{"formula": "Li4Ag2ZnGa", "sg": "No. 160", "xc": "MACE-MPA-0 (machine-learned potential)", "remark": "without LO-TO splitting", "top zone-centre optical mode [cm-1]": 362}
{"formula": "B2NSb", "sg": "No. 156", "xc": "PET-OMat-S (machine-learned potential)", "V/N [Å³/atom]": 12}
{"formula": "InGaO3", "sg": "No. 167", "xc": "HSE06@PBE", "calculated energy band gap [eV]": 2.7, "lab value": "InGaO3 (β-Ga2O3 type, C2/m): band gap 3.3 eV (approximate)"}
{"formula": "Pb6SeS5", "sg": "C2/m", "case": "+1.5% biaxial strain in the (010) plane, other dimensions held", "xc": "PET-OMat-S (machine-learned potential)", "E_strained − E_unstrained [meV per atom]": 4.338, "avg. in-plane stress (+ = tension) [GPa]": 1.636}
{"formula": "wurtzite CdO", "sg": "P63mc", "xc": "GGA-PBE", "bulk elastic modulus [GPa]": 91, "lab value": "CdO (Fm-3m): bulk modulus 147 GPa (powder, high-pressure X-ray diffraction)"}
{"formula": "WS2", "sg": "No. 194", "xc": "GFN1-xTB (tight binding)", "V/N [Å³/atom]": 17, "lab value": "volume 17.68 Å³/atom (diffraction)"}
{"formula": "ScCu3In2O6", "sg": "No. 12", "xc": "GGA-PBE", "conduction-band effective mass [m_e]": 0.54}
{"formula": "ScInGa2O6", "sg": "No. 146", "case": "+1.5% biaxial strain in the (0001) plane, other dimensions held", "xc": "GGA-PBEsol", "calculated minimum direct band gap [eV]": 2.639}